When Mn2Fe5Pd3 in P2/m is calculated with DFT-PBEsol (remark: doubtful), the lattice parameter along the a axis is 4.485 angstrom, the lattice parameter b is 2.583 angstrom, the cell parameter along the c axis is 10.62 angstrom, the density is 9.663 g/cc, the ⟨dNN⟩ is 2.506 angstrom and the angle between the a and c axes of the conventional cell is 98.20 degrees.
We ran DFT-PBEsol on Ti2CoSb in P21/m and found that its volume is 17 Å3/atom.
We ran DFT-PBEsol on Pb6S3SeTe2 in Cm, no. 8 and found that its conduction-band effective mass is 0.47 m₀.
Experimentally, CaAuBi (F-43m) at ambient pressure has a volume of 26.80 Å³/atom (diffraction). When CaAuBi in P6_3/mmc, no. 194 (at 4 GPa) is calculated with r2SCAN+D3(BJ)-ATM, the volume is 25 Å3/atom.